When C<sub>28</sub>H<sub>24</sub>N<sub>2</sub>O<sub>4</sub>S<sub>4</sub> [P-1] is calculated with SevenNet-l3i5+D3(BJ) (machine-learned potential), the volume is 10.1 Å³ per atom. As measured, it has a volume of 10.78 Å³/atom (296 K, diffraction).

We ran DFT-r2SCAN on Ca<sub>2</sub>Cu<sub>2</sub>O<sub>2</sub>S<sub>2</sub>Zn [I4/mmm] ((100) in-plane biaxial strain of +3%, no out-of-plane cell relaxation) and found that its calculated smallest direct gap is 1.274 eV.

We ran DFT-PBEsol on intermetallic BaCdPt [P4/nmm] (biaxially strained by -1.2% in the (001) plane) and found that its calculated band gap is 0.00 eV.

When silver bismuth telluride (AgBiTe) [C2/c] is calculated with DFT-r2SCAN, the mean distance from the Ag site to its 6 nearest neighbours is 3.006 Å.

We ran DFT-PBEsol on Mg2Sc2Hf [I4/mmm] (on the lattice of Mg2Sc2Ti) and found that its density of states within about 0.2 eV of the Fermi level is 0.858 states/eV per atom.

We ran MS-B86bl on strontium ruthenium iron phosphide (SrRuFeP<sub>2</sub>) [I-4m2] and found that its volume is 17.6 Å³ per atom.

We ran DFT-HSE06 on AsMgPSi [C2] (ordered variant in C2) and found that its volume is 22.0 Å³ per atom.

When radium palladium chloride (RaPdCl<sub>6</sub>) [R-3m] is calculated with DFT-HSE06 (remark: doubtful), the mean electron effective mass is 0.56 electron masses.